Simulation summary

hcp Ti, -3.6% biaxial strain parallel to (0001) by PBEsol (remark: doubtful) → mean Fermi speed 2.487 10⁵ m/s
rock-salt NbC [Fm-3m], at 6 GPa by PET-OMAD-S (machine-learned potential) → volume 10.8 Å^3/atom [measured: NbC (Fm-3m) at ambient pressure: volume 11.16 Å³/atom (diffraction)]